tetragonal SnSi3 (P-4m2, no. 115) | DFT-LDA | lattice constant a 3.998 angstrom | unit cell dimension c 5.697 angstrom | mass per unit volume 3.702 g cm⁻³ | mean distance to the closest neighbouring atom 2.416 angstrom | average distance from Sn to its 4 nearest neighbors 2.538 angstrom
orthorhombic HfZr2TiO8 (Cmm2, no. 35), neutral Ti antisite on the Zr site (Ti_Zr) (site 1 of 2), pure-element reservoirs, 24-atom supercell | DFT (PBEsol) (remark: doubtful: it includes the strain energy of another functional's geometry) | E_form 1.64 eV
Al5P3As2, (100) thin film, ~8 Å thick ({110} of the parent cubic lattice) | r²SCAN+D4 | ionization energy 5.89 eV
trigonal In3GaSe2S2 (P3m1, no. 156), In-site Cd (Cd_In) (next to 1 In and 3 S), 1 of 12 replaced | HSE03 (remark: doubtful) | total spin magnetic moment of the cell 0.500 μ_B | highest spin magnetic moment among all atomic sites 0.062 μ_B
trigonal HfTe2 (P-3m1, no. 164), neutral interstitial F atom (F_i), 27-atom supercell, Hf-rich conditions | DFT-LDA (remark: doubtful: it includes the strain energy of another functional's geometry) | E_form -2.63 eV
ZrV (Pm-3m) | DFT (PBE) | near-Fermi-level density of states (DOS, window half-width ≈ 0.4 eV) 1.445 states/eV per atom | near-EF spin polarization -14.31 % | highest spin magnetic moment among all atomic sites 1.635 μ_B | intraband plasma frequency ωp (isotropic average) 5.329 eV | ρ0λ averaged over transport directions 7.581 10⁻¹⁶ Ω m² | mixing enthalpy (reference states: V and Zr, both in space group Im-3m) 136.0 meV/atom
Sn4S5Se3 (P3m1) | MACE-MPA-0+D3(BJ) (machine-learned potential) (remark: without LO-TO splitting) | maximum zone-center phonon frequency (no LO-TO splitting) 307 cm⁻¹
rhombohedral YSc2Al2N5 (R3m, no. 160), N-site C (C_N) (site 5 of 5), 20% C-doped | DFT (PBE) | lattice constant a 3.144 angstrom | unit cell dimension c 39.07 angstrom | avg. dopant–NN distance (6 neighbors) 2.382 angstrom | relative change in volume per atom 2.168 %
tetragonal CuHf2Sb3 (P-4m2, no. 115), neutral Hf vacancy (V_Hf), pure-element reservoirs, 24-atom supercell | DFT (PBE) | E_form 2.33 eV
KHgSb (P-6m2) | PET-OMat-S (machine-learned potential) | average volume per atom 36.9 A^3/atom
GeC3O8 (C2), Ga substituting for C (site 2 of 2), 1 in 6 | DFT-LDA (remark: doubtful: it includes the strain energy of another functional's geometry) | substitution energy E_sub -0.75 eV
cubic Fe3Ag (Pm-3m, no. 221) | MACE-MPA-0 (machine-learned potential) | average volume per atom 13.5 A^3/atom
monoclinic Na2LaLuS4 (C2/m, no. 12) | HSE06 hybrid DFT | theoretical Eg^dir 3.461 eV
MnP-type NiSi | PET-OMat-S (machine-learned potential) (remark: doubtful: it relaxed to a cell whose proportions differ from the given one's by over 8%) | average volume per atom 12.1 A^3/atom [observed: volume 12.09 Å³/atom (diffraction)]
cubic HfZr3N4 (Pm-3m, no. 221), Hf-site Ta (Ta_Hf), 1 of 4 replaced | rev-vdW-DF2 | near-Fermi-level density of states (DOS, window half-width ≈ 0.4 eV) 0.303 states/eV per atom
Ni(1 1 1) surface, 12.2 Å thick | DFT (PBE) | vacuum work function 5.06 eV [observed: work function 5.22 eV (fcc, single crystal, (111) face, thermionic emission)]
InGa4PSb4 (Cm), (010) surface, 6.4 Å film | DFT (PBEsol) | electron affinity χ 4.65 eV
orthorhombic TaMoN2 (Pmm2, no. 25), neutral interstitial O atom (O_i), periodic cell with 32 atoms | DFT (PBE) | near-Fermi-level density of states (DOS, window half-width ≈ 0.4 eV) 0.394 states/eV per atom
monoclinic Sb4Te3Se3 (Cm, no. 8) | DFT-LDA | lattice constant a 19.42 angstrom | lattice constant b 4.129 angstrom | unit cell dimension c 7.120 angstrom | mass per unit volume 6.502 g cm⁻³ | mean distance to the closest neighbouring atom 2.865 angstrom | conventional unit cell angle β 98.05 °
orthorhombic TaNb2C3 (Immm, no. 71), Ta-site Bi (Bi_Ta), biaxial ε∥ = +2% in (001) ({110} in cubic indices), 1/5 substitution | DFT (PBE) (remark: doubtful: it includes the strain energy of another functional's geometry) | substitution energy E_sub 7.22 eV
rutile HfO2(0 0 1) surface, 4.8 Å thick | DFT (PBEsol) | mean distance to the closest neighbouring atom 1.996 angstrom | geometric slab thickness excluding atomic radii 3.088 angstrom | separation of the closest pair of atoms 1.977 angstrom
tetragonal ZnCdGe2As4 (I-4, no. 82) | PET-OMAD-S (machine-learned potential) | average volume per atom 23.7 A^3/atom
orthorhombic InGaAlAs3 (Pmm2, no. 25), In-site Hg (Hg_In), 1 of 4 replaced | DFT (PBEsol) | lattice constant a 4.041 angstrom | lattice constant b 12.35 angstrom | unit cell dimension c 5.871 angstrom | avg. dopant–NN distance (4 neighbors) 2.610 angstrom | relative change in volume per atom -0.205 %
SnPtSe4, sheet | DFT (PBEsol) | ΔHf -0.37 eV atom⁻¹
rhombohedral In3GaP4 (R3m, no. 160), Ga-site Si (Si_Ga), 1 of 4 replaced | PET-OMat-S (machine-learned potential) | substitution energy E_sub 0.96 eV
orthorhombic GaAlN2 (Pmn2_1, no. 31) | PBE+SOC | theoretical bandgap 2.84 eV
trigonal Sn2Ge5Si (P3m1, no. 156), ε_biaxial = -2.4%, strain plane (0001) | DFT (PBEsol) | lattice constant a 4.042 angstrom | unit cell dimension c 13.79 angstrom
monoclinic GaAl3PSb3 (Cm, no. 8) | DFT (PBEsol) | electron effective mass m* 0.09 mₑ
4H-ZnS, neutral Zn self-interstitial (Zn_i), periodic cell with 32 atoms | HSE06@PBE | theoretical largest spacing between adjacent energy levels near the Fermi level 1.470 eV | theoretical E_LUMO − E_HOMO 0.811 eV [observed: undoped ZnS (4H, P63mc): band gap 3.85 eV]
rhombohedral MgScAlO4 (R3m, no. 160), neutral Al vacancy (V_Al), periodic cell with 28 atoms | DFT (PBE) | mean outward displacement of first-shell atoms from the defect site 0.204 angstrom | maximum change in position of a host atom 0.481 angstrom
alpha-cristobalite GeO2 (P4_12_12, no. 92) | DFT (PBEsol) | average volume per atom 14.7 A^3/atom [observed: GeO2 (P42/mnm): volume 9.22 Å³/atom (diffraction)]
TaMoSe4 (Cm), sheet, 1 layer | rVV10 | near-Fermi-level density of states (DOS, window half-width ≈ 0.2 eV) 0.630 states/eV per atom